Calculated properties

With PBEsol, we obtain for MnCr$_2$O$_4$ [No. 216] ((001) biaxial strain, ε = +1%) a largest spin moment on one atom of 3.813 μB, an energy relative to the unstrained cell of 1.443 meV/atom and a mean in-plane stress, positive in tension of 2.200 GPa. With r²SCAN, we obtain for VMn$_3$O$_6$ [No. 65] a largest spin moment on one atom of 3.850 μB. Calculations on Cr$_3$Au$_9$B$_5$ [No. 38] with PBE yield a largest spin moment on one atom of 3.040 μB. With TPSS, we obtain for LiCrAsBr [No. 156] (same cell size and shape as LiCrAsI) a largest spin moment on one atom of 3.139 μB. Calculations on CaMn$_3$Sn$_4$O$_{12}$ [No. 204] with r²SCAN yield a largest spin moment on one atom of 4.540 μB. With PBE+U, we obtain for Y2Mn3Sb3O14 [C2/m] a largest spin moment on one atom of 4.660 μB. Calculations on NiAs-type MnSe [No. 194] (-0.5% [1-100] uniaxial strain) with PBE yield a largest spin moment on one atom of 4.048 μB, an energy relative to the unstrained cell of 0.141 meV/atom and a uniaxial stress, positive in tension of -0.371 GPa. With r²SCAN, we obtain for NiMn [No. 123] (-1.5% [001] uniaxial strain) a largest spin moment on one atom of 3.332 μB. With rVV10, we obtain for MnNBr [No. 187] (remark: not the ground state) a largest spin moment on one atom of 4.295 μB. Calculations on a sheet of V2SSe3 with PBE yield a largest spin moment on one atom of 0.857 μB. Calculations on GdVO$_4$ [No. 141] ((001) biaxial strain, ε = +1%) with PBE yield a largest spin moment on one atom of 6.779 μB, an energy relative to the unstrained cell of 1.489 meV/atom and a mean in-plane stress, positive in tension of 1.970 GPa. With r²SCAN, we obtain for W2Fe4O9 [P-3c1] a largest spin moment on one atom of 3.940 μB. Calculations on CuAlCr4S8 [F-43m] with HSE06 yield a largest spin moment on one atom of 3.121 μB. As measured, CuAlCr4S8 (F-43m) has an ordered moment of 2.2 μB (for Cr, 2 K, powder neutron diffraction). With RPBE, we obtain for HCrO$_2$ [No. 6] ([001] axis strained by +2.4%, remaining dimensions unchanged) a largest spin moment on one atom of 2.737 μB. With PBE+U, we obtain for CoZnO2 [Cm] (-1.5% biaxial strain in the (001) plane) a largest spin moment on one atom of 2.511 μB. Calculations on LiMnO$_2$ [No. 13] (+4.5% shear deformation between [001] and [010]) with rSCAN yield a largest spin moment on one atom of 3.608 μB. In experiments on unstrained LiMnO2 (Pmmn), the ordered moment is 3.69 μB (for Mn, 11 K, neutron powder diffraction).